First-principles data

formula & symmetry & system & measured & method & remark & result \\
\hline
CrNaSe$_2$ & #166 & - & ordered moment = 2.3 μB (for Cr, neutron diffraction) & PBEsol & - & maximum spin magnetic moment on a single atom 2.793 Bohr magnetons \\
AuK$_2$F$_4$ & #12 & relaxed from C2/m & - & r²SCAN & - & formation energy from the elements -2.08 eV atom⁻¹ \\
α-chromium metal & - & - & volume = 11.99 Å³/atom (diffraction) & PET-MAD-S 1.6 (machine-learned potential) & - & volume per atom 11.4 Å³ per atom \\
InYBN$_3$ & #12 & - & - & PBE & - & mean density of states in a window of roughly ±0.4 eV centred on E$_F$ 0.052 states/eV per atom \\
CrLaGe$_3$ & #194 & - & volume = 19.20 Å³/atom (295 K, diffraction) & SCAN & doubtful & volume per atom 18.9 Å³ per atom \\
fcc nickel & - & biaxially strained by +1.5% in the (001) plane, cell otherwise fixed & unstrained Ni (Fm-3m): ordered moment = 0.62 μB (for Ni, neutron scattering) & PBE & - & mean density of states in a window of roughly ±0.2 eV centred on E$_F$ 1.751 states/eV per atom; avg. Fermi velocity v$_F$ 2.717 10⁵ m/s; spin polarisation near the Fermi level -80.11 %; maximum spin magnetic moment on a single atom 0.675 Bohr magnetons; strain energy 6.060 meV atom⁻¹; average in-plane normal stress (+ tensile, − compressive) 5.977 GPa \\
NbTiCN & #123 & - & - & PBE & - & mean density of states in a window of roughly ±0.2 eV centred on E$_F$ 0.392 states/eV per atom; avg. Fermi velocity v$_F$ 7.042 10⁵ m/s \\
stannous oxide (SnO) & #31 & (010) in-plane biaxial strain of -2% & unstrained SnO (P4/nmm): band gap = 0.7 eV & HSE03 & - & calculated electronic band gap 1.90 eV \\
tetragonal BaFe2As2 & I4/mmm & +1.6% uniaxial strain along [001], other dimensions held & unstrained BaFe2As2 (phase not stated): band gap = 0 eV (a metal, no gap) & optB88-vdW & - & calculated electronic band gap 0.00 eV \\
LiVF3 & R-3 & +1% biaxial strain in the (0001) plane, other dimensions held & - & PBEsol & - & maximum spin magnetic moment on a single atom 2.334 Bohr magnetons; strain energy 0.159 meV atom⁻¹; average in-plane normal stress (+ tensile, − compressive) 1.191 GPa \\
Mg3ZnTe4 & Cmmm & +3% uniaxial strain along [001] & - & PBEsol & - & strain energy 4.889 meV atom⁻¹; longitudinal stress in uniaxial tension (+) or compression (−) 2.050 GPa \\
TiAl$_2$SrO$_6$ & #155 & - & - & PBEsol & - & calculated lowest direct bandgap 2.007 eV \\
GaIn$_2$SeS$_3$ & #156 & - & - & r2SCAN+D3(BJ) & - & mean density of states in a window of roughly ±0.2 eV centred on E$_F$ 0.425 states/eV per atom \\
face-centered cubic titanium & - & - & Ti (P63/mmc): longitudinal speed of sound = 6000 m/s (mean value), transverse speed of sound = 3.12 km/s (commercially pure); Ti (phase not stated): Debye temperature = 420 K (low temperature limit) & EAM (force field) & - & longitudinal wave speed c$_L$ in a polycrystal 5.699 km s⁻¹; shear sound speed (polycrystalline) 2.771 km s⁻¹; elastic Debye temperature θ$_D$ 354.2 K \\
Sn$_2$LaLiO$_6$ & #123 & - & - & MACE-MPA-0 (machine-learned potential) & - & lowest zone-centre optic mode frequency (negative when imaginary) -266.8 cm^-1 \\
Pb$_4$C$_3$Ge & #115 & - & - & PBEsol & doubtful & mean density of states in a window of roughly ±0.2 eV centred on E$_F$ 0.170 states/eV per atom \\
ordered GeSe$_{0.5}$Te$_{0.5}$ & - & isolated sheet & - & r²SCAN & - & EA 3.57 eV \\
calcium titanium oxide (CaTiO$_3$) & #99 & - & CaTiO3 (Pnma): static permittivity = 170 (300 K, low-frequency dielectric measurement) & PBEsol & doubtful & low-frequency dielectric constant 48.2 \\
NiPd$_2$CoFe$_2$ & #38 & -1.5% uniaxial strain parallel to [010] & - & PBE & - & longest center-to-vertex distance in the Fe coordination polyhedron 2.699 Å; average transverse strain 0.611 % \\
Al$_2$CuAg & #10 & (001) in-plane biaxial strain of -2.4% & - & rev-vdW-DF2 & - & volume per atom 15.0 Å³ per atom \\
Ba2HfO4 & I4/mmm & - & - & GW (G0W0@PBE) & - & calculated electronic band gap 4.68 eV \\
Cd$_4$CaSrSb$_4$ & #164 & (0001) in-plane biaxial strain of -0.5% & - & WC & doubtful: the gap is so narrow that the bands may be crossed or inverted & calculated electronic band gap 0.09 eV \\
GeBi2Te4 & R3m & - & GeBi2Te4 (R-3m): formation enthalpy = -114 kJ/mol, or -0.169 eV/atom & r2SCAN+rVV10 & - & formation energy from the elements -0.18 eV atom⁻¹ \\
Li$_6$NBr$_3$ & #225 & 4 GPa & - & SevenNet-0 (machine-learned potential) & without LO-TO splitting & highest-frequency Γ mode without LO–TO splitting 661 cm^-1 \\
WCr2B3 & Cmcm & - & - & PBE & - & calculated electronic band gap 0.00 eV \\
rutile titania & - & (001) in-plane biaxial strain of +0.5% & unstrained TiO2 (P42/mnm): volume = 10.39 Å³/atom (diffraction) & AM05 & - & volume per atom 10.5 Å³ per atom \\
ordered In$_{1.5}$Al$_{0.5}$O$_3$ & #146 & - & - & PBEsol & doubtful: it includes the strain energy of another functional's geometry & formation energy from the elements -1.95 eV atom⁻¹ \\
ordered Hg$_{0.25}$Cd$_{0.75}$S & #8 & - & - & PBE & - & calculated lowest direct bandgap 0.621 eV \\
2H-tungsten diselenide & - & - & WSe2 (2H, P63/mmc): C33 = 52.1 GPa (few layers, 300 K, Raman spectroscopy with linear chain analysis), C44 = 18.6 GPa (few layers, 300 K, Raman spectroscopy with linear chain analysis) & LDA+SOC & - & elastic tensor component C$_{13}$ 12.41 GPa; elastic tensor component C$_{33}$ 52.04 GPa; elastic tensor component C$_{44}$ 20.89 GPa; Poisson's ratio (Voigt–Reuss–Hill average) 0.187 \\
goethite (HFeO2) & Pnma & +1% biaxial strain in the (010) plane & - & PBE & - & electron effective mass m* 2.40 m₀ \\
Al$_5$PtNi & #160 & - & - & PET-OMat-S (machine-learned potential) & - & volume per atom 14.9 Å³ per atom \\
InB$_5$N$_5$P & #8 & - & - & PET-MAD-S 1.6+D3(BJ) (machine-learned potential) & without LO-TO splitting & highest-frequency Γ mode without LO–TO splitting 1395 cm^-1 \\